Simulation summary

- ScInN2 (space group P-4m2), 1 + 1 superlattice: B1WC cell volume per atom 14.7 Å^3/atom
- chalcopyrite ZnSnP2: MACE-MPA-0 (machine-learned potential) cell volume per atom 23.4 Å^3/atom
- barium magnesium antimonide (BaMg2Sb2) (space group I4/mmm, tetragonal): SG4 cell volume per atom 29.6 Å^3/atom [measured: BaMg2Sb2 (P-3m1): volume 31.92 Å³/atom (diffraction)]
- PtSnO (space group Pca21): HSE06 cell volume per atom 16.0 Å^3/atom
- Cu4Ge2Se3S3 (space group Pmm2, orthorhombic), (2+2) SL: PBEsol cell volume per atom 19.5 Å^3/atom
- strontium indium tin hydride (SrInSnH) (space group P3m1, trigonal): r²SCAN cell volume per atom 24.8 Å^3/atom
- intermetallic Sr4Pt2AuZn (space group P-6m2, hexagonal): r²SCAN cell volume per atom 34.5 Å^3/atom
- strontium lithium copper oxide (SrLiCuO2) (space group P-4m2, tetragonal), (2+2) SL: MACE-MPA-0 (machine-learned potential) cell volume per atom 14.7 Å^3/atom